Calculated properties

We ran GGA-PBEsol on rutile magnesium difluoride in P4_2/mnm, no. 136 and found that its calculated VBM–CBM gap is 6.94 eV. In the lab, it shows a band gap of 12.4 eV (reflectance).

When CdMg3O4 in Pm-3m, no. 221 (external pressure of 6 GPa) is calculated with GGA-PBEsol (remark: without LO-TO splitting), the maximum zone-center phonon frequency (no LO-TO splitting) is 603 cm⁻¹.

We ran HSE03 on MnHgS2 in P3m1, no. 156 (remark: not the ground state) and found that its calculated VBM–CBM gap is 0.84 eV.

We ran r²SCAN on stage-1 rubidium graphite (uniaxial [010] strain of +2.4%) and found that its maximum first-shell bond length around rubidium is 3.183 Å and its average transverse strain is -0.225 %.

We ran GGA-PBEsol on Pt4GeSi3 in Pm (+0.5% uniaxial strain along [010]) and found that its a-axis length is 5.616 Å, its lattice constant b is 3.641 Å, its unit-cell edge length c is 5.960 Å, its crystallographic density D_x is 12.77 g/cm³, its average nearest-neighbour interatomic distance is 2.430 Å and its shortest Pt–neighbor distance in the first coordination shell is 2.406 Å.

When SnGeF8 in C2/m, no. 12 is calculated with PBE+D3, the directional harmonic mean hole mass ⟨1/m_h*⟩⁻¹ is 3.556 m₀.

When InScAl2N4 in P2/m, no. 10 is calculated with r²SCAN, the average of the 6 shortest interatomic distances from the Al site is 2.084 Å.

When wurtzite InN in P63mc (-1.5% uniaxial strain along [0001], other dimensions held) is calculated with GGA-PBEsol (remark: without LO-TO splitting), the maximum zone-center phonon frequency (no LO-TO splitting) is 575 cm⁻¹. Experimentally, InN (F-43m) has a highest zone-centre phonon of 457 cm⁻¹ (film, Raman scattering).

We ran r²SCAN on WNbSi4 in Amm2, no. 38 ((010)-plane biaxial strain: +2.4%) and found that its a-axis length is 4.145 Å, its lattice constant b is 3.242 Å, its unit-cell edge length c is 13.08 Å, its crystallographic density D_x is 7.348 g/cm³, its average nearest-neighbour interatomic distance is 2.620 Å and its shortest Si–neighbor distance in the first coordination shell is 2.585 Å.

We ran PBE+D3(BJ) on ReMo2ZrS8 in P3m1, no. 156 and found that its a-axis length is 3.262 Å, its unit-cell edge length c is 23.76 Å, its crystallographic density D_x is 5.503 g/cm³, its average nearest-neighbour interatomic distance is 2.435 Å, its shortest Mo–neighbor distance in the first coordination shell is 2.425 Å and its maximum first-shell bond length around molybdenum is 2.428 Å.

We ran PET-OMAD-S (machine-learned potential) on In3Ga4N7 in R3m and found that its enthalpy of formation is -0.28 eV/atom.

We ran MACE-MPA-0+D3(BJ) (machine-learned potential) on BST 50/50 in Cm, no. 8 ((001)-plane biaxial strain: -1%) and found that its E_strained − E_unstrained is 1.424 meV atom⁻¹ and its direction-averaged in-plane stress σ_ip (positive for tension) is -1.295 GPa.